Computed values

Experiment gives SrH2 (Pnma) a volume of 14.93 Å³/atom (293 K, diffraction). With PET-OMat (a learned potential that was trained on PBE), at its own relaxed structure and not DFT's, we obtain for orthorhombic strontium dihydride a mean atomic volume of 14.9 Å3/atom. Experiment gives Nb3Al (Pm-3n) a = 5.187 Å (Cr3Si type). Calculations on A15 triniobium aluminide with MS2 yield an a-axis length of 5.164 Å. With HSE06, we obtain for C15 LaRu₂ a m_spin(La) of 0.14 μB and a m_spin(Ru) of 1.08 μB. Experimentally, HfPt (Pm-3m) has a volume of 16.85 Å³/atom (diffraction). With PBE, we obtain for CrB-type HfPt a mean atomic volume of 19.0 Å3/atom. Calculations on Fe3Al2Si4 (Cmcm) with rev-vdW-DF2 yield a magnetic moment per atom of 0.00 μB per atom. Measurements on GaS (P63/mmc) find a bulk modulus of 37 GPa. Calculations on beta-GaS (P63/mmc) with HSEsol yield a bulk modulus K of 23 GPa. Calculations on PrFe4P12 (Im-3) with revPBE yield a bulk modulus K of 150 GPa. In the lab, ZrGeO4 (I41/a) shows a bulk modulus of 238 GPa (high-pressure angle-dispersive powder X-ray diffraction). With vdW-DF3-opt2, we obtain for scheelite zirconium orthogermanate a bulk modulus K of 217 GPa. Measurements on NbO2 (I41/a) find a longitudinal speed of sound of 7.877 km/s (tetragonal, 298 K, Hill average from single-crystal constants, ultrasonic pulse), a transverse speed of sound of 4.041 km/s (tetragonal, 296 K, Hill average from single-crystal constants, ultrasonic pulse) and a Debye temperature of 591 K (single crystal, 295 K, from elastic constants, ultrasonic pulse transit times). Calculations on alpha-NbO2 (I41/a) with vdW-DF2 yield a longitudinal sound velocity of 7.45 km s⁻¹, a shear wave velocity of 3.85 km s⁻¹ and a Debye temperature of 551 K. Calculations on Heusler Pd₂ZrIn with optB86b-vdW yield a mean atomic volume of 17.8 Å3/atom. Measurements on Ba2SiO4 (Pnma) find a formation enthalpy of -2287.8 kJ/mol (298 K). Calculations on orthorhombic dibarium silicate with PET-OMATPES (a learned potential that was trained on r²SCAN), at its own relaxed structure and not DFT's yield a ΔH_f of -3.29 eV/atom. When Be4Si2O7(OH)2 (Cmc21) is measured, the volume is 8.94 Å³/atom (diffraction). With PBE0, we obtain for Be4Si2O7(OH)2 (Cmc21) a mean atomic volume of 9.0 Å3/atom.